formula; symmetry; system; functional; remark; computed bandgap energy [eV]; lab value
NdAuAs2; I-4m2; -; r2SCAN+rVV10; 4f levels left out; 0.00; -
TaAlO₄; #109; -; HSE06 hybrid DFT; -; 4.31; -
YZnPO; R-3m; -; r2SCAN meta-GGA; -; 1.57; -
Cd3(BO3)2; Pnnm; -; G0W0 with spin-orbit coupling; -; 3.85; -
ZnMnCaP₂; #11; -; r2SCAN meta-GGA; -; 0.59; -
Pb₃P₄O₁₃; #2; -; HSE06 hybrid DFT; -; 5.46; -
AgI; #156; -; HSE06 hybrid DFT; -; 2.28; AgI (P63mc): band gap 2.8 eV
matlockite-type PbBrF; -; -; HSE06+D3; -; 3.54; -
Zn₂PI; #122; -; r2SCAN+rVV10; -; 2.40; -
Bi₁₀In₁₃K₄; #217; -; r2SCAN+rVV10; -; 0.00; -
K2SiH2F4; Imm2; -; evGW0; -; 10.28; -
MgMoN2; P63/mmc; -; r2SCAN meta-GGA; -; 0.85; -
Ti₂Ba₂SiO₈; #33; -; HSE06 hybrid DFT; -; 5.57; -
Au₅Rb₇O₂; #71; -; HSE06 hybrid DFT; -; 1.61; -
SnICl; Imma; -; r2SCAN+rVV10; -; 1.28; -
As₃PS₆; #1; -; HSE06 hybrid DFT; -; 2.36; -
ottemannite (Sn₂S₃); #62; start: r²SCAN; GW (G₀W₀@r2SCAN); -; 1.74; band gap 1.14 eV (powder, optical measurement)
CdHSBr; #186; -; HSE06+D3; -; 3.68; -
NbAlBa₂O₆; #225; -; HSE06 hybrid DFT; -; 4.49; -
Cu₂Ba₃; #187; -; r2SCAN meta-GGA; -; 0.00; -
In3PS2; P3m1; -; HSE06 hybrid DFT; -; 1.06; -
MnBaSbF; #129; -; r2SCAN meta-GGA; -; 1.10; -
ZnBa₂O₂I₂; #12; -; an optimally tuned hybrid with spin-orbit coupling; -; 5.87; -
Si(CN2)2; P-4; -; r2SCAN+rVV10; -; 4.65; -
Ta₇Cs₈SbF₄₈; #148; -; r2SCAN meta-GGA; -; 7.01; -
TlCsSb₂O₄; #5; -; HSE06 hybrid DFT; -; 3.00; -
Rb2MoSe4; Pnma; -; DD-r2SCANH with spin-orbit coupling; -; 2.06; -
WTiO₂F₆; #38; -; HSE06 hybrid DFT; -; 4.36; -
ReMo₂NbTe₈; #25; -; HSE06 hybrid DFT; -; 1.04; -
VLiO₃; #12; -; DD-r2SCANH; -; 4.89; VLiO3 (C2/c): band gap 3.1 eV (powder, 295 K, diffuse reflectance)
HfIrGe; Pnma; -; r2SCAN meta-GGA; -; 0.00; band gap 0 eV (a metal, no gap)
VNb₃Ba₂O₁₂; #1; -; r2SCAN meta-GGA; -; 2.73; -